We ran r²SCAN on TiMo$_6$Ga (Amm2) (remark: doubtful: the average over energy may be far from the value at the Fermi level itself, and can even change the other way) and found that its density of states N(E) averaged over approximately E$_F$ ± 0.2 eV is 0.790 states/eV per atom. We ran HSE on Hf$_6$N$_2$O (P-31m) and found that its computed band gap is 0.0 eV. We ran r²SCAN on La$_3$ScO$_6$ (R-3) and found that its highest Γ-point phonon frequency of the simulation cell is 564.8 cm^-1. We ran r²SCAN on Heusler ScCu$_2$In (Fm-3m) and found that its bulk resistivity at room temperature is 14 μΩ-cm. We ran SevenNet-0 (machine-learned potential) on Sr$_2$CaZn (P4mm) and found that its ΔE$_f$ is -0.1 eV atom⁻¹. We ran EAM (force field) on Ti$_3$Al$_2$ (R-3m) (remark: without LO-TO splitting) and found that its highest Γ-point phonon frequency is 257 cm^-1. We ran HSE on CdIn$_2$GeSbAs$_3$ (Cm) and found that its computed band gap is 0.3 eV. When VS (Pnma) (+0.75% shear strain between [001] and [100]) is calculated with PET-OMAD-S (machine-learned potential) (remark: without LO-TO splitting), the highest Γ-point phonon frequency is 402 cm^-1. We ran GFN1-xTB (tight binding) on TiSi$_3$C$_4$ (Amm2) and found that its CBM effective mass is 2.41 m_e. When zincblende BP ([110] axis strained uniaxially by -2%) is calculated with WC, the volume is 11 Å³ per atom. Experiment gives unstrained BP (F-43m) a volume of 11.68 Å³/atom (diffraction). When Mg3ZnSe2Te2 (R3m) is calculated with r²SCAN+SOC, the computed smallest direct gap is 1.668 eV. When KTaF$_6$ (Fm-3m) (in the RbTaF$_6$ lattice) is calculated with PBEsol+D3(BJ)-ATM, the lowest optical phonon frequency at Γ (imaginary shown as negative) is 42.15 cm^-1, the one-third of the trace of the high-frequency dielectric tensor is 1.676, the isotropically averaged refractive index n(λ → ∞) is 1.295 and the birefringence Δn (n$_e$ − n$_o$) is 0.000.